Crystal, Symmetry, System, Method, Mean atomic volume [Å³/atom], measured
TiVO4, Pmc2_1, (001) in-plane biaxial strain of +0.75%, PBEsol, 16.2, -
D022 VPt3, I4/mmm, +1.5% biaxial strain in the (100) plane, r2SCAN, 15.0, unstrained VPt3 (I4/mmm): volume 14.36 Å³/atom (diffraction)
NaScAg2Cl6, R3, at 1.5 GPa, HSE06, 23.5, -
Hg2SiTe4, I-42m, -, AM05, 34.1, -
K3TeO3F3, R3, -, HSE06, 17.6, -
CuGa4MnSe8, R3m, +1.5% biaxial strain in the (0001) plane, SevenNet-0 (machine-learned potential), 22.4, -
ZrSnPtS6, P3m1, -, rev-vdW-DF2, 21.2, -
MgPd5Ga2, I4/mmm, -, PET-MAD-S 1.6 (machine-learned potential), 14.9, -